Computed values

| Crystal | Symmetry | Case | Method | Remark | Result | measured |
|---|---|---|---|---|---|---|
| In3Al3P4As2 | Cm | neutral V(P) (site 3 of 4), supercell size: 36 atoms | revTPSS | doubtful | net spin moment of the cell 0.191 μB; largest spin moment on one atom 0.022 μB | - |
| ordered Hf0.5Zr0.5Al3 | I4mm | - | PBEsol | - | bulk modulus 110 GPa | - |
| TlGaTeSe | Ama2 | P(Se) (site 2 of 2), sublattice concentration 1/8 | PET-MAD-S 1.6 (machine-learned potential) | - | substitution energy 1.7 eV | - |
| Bi7As | R3m | - | PBEsol | - | volume 33 Å³/atom | - |
| InGa4As4P | I-4 | - | PBEsol | - | formation energy -0.3 eV/atom | - |
| dolerophanite (Cu2SO5) | - | - | PBE | - | formation energy -0.9 eV/atom | formation enthalpy = -917 kJ/mol (powder, 298.15 K, HCl solution calorimetry) |
| HfZr2N3 | P-3m1 | - | rev-vdW-DF2 | - | density of states within about 0.2 eV of the Fermi level 0.309 states/eV per atom | - |
| GeSb2Te4 | R3m | sheet, 1 layer | HSEsol | - | calculated band gap 0.6 eV | - |
| ordered Al0.75In0.25N | P-43m | - | PBE | - | density 4.416 g/cm³; mean distance to the nearest neighbour 1.953 Å; lattice constant a 4.558 Å; mean distance from In to its 4 nearest neighbours 2.129 Å; mean distance from Al to its 4 nearest neighbours 1.927 Å | - |
| PbBi | - | (001) film, about 13 Å thick, with cadmium in place of the outermost lead | PBE | doubtful | density of states within about 0.2 eV of the Fermi level 0.649 states/eV per atom | - |
| MgPbS2 (010) surface | Pmmn | t_film = 11.4 Å | r2SCAN | - | ionization potential 4.7 eV | - |
| rhombohedral GeTe (11-20) surface | - | t_film = 8.4 Å | PBE | - | surface energy 0.2 J/m2 | - |
| ordered W0.25Mo0.75O3 | Amm2 | sheet, 2 ML | HSE06 | doubtful | ionization potential 8.7 eV | - |
| A-type Lu2O3 (0001) surface | P-3m1 | t_film = 11.5 Å | r2SCAN | - | electron affinity 2.4 eV | Lu2O3 (Ia-3): electron affinity = 2 eV |
| Hg2As3I (001) surface | C2/c | t_film = 4.2 Å | HSE06 | - | calculated smallest direct gap 2.163 eV | - |
| HfZrCl8 | P2 | - | LDA | - | bulk modulus 20 GPa | - |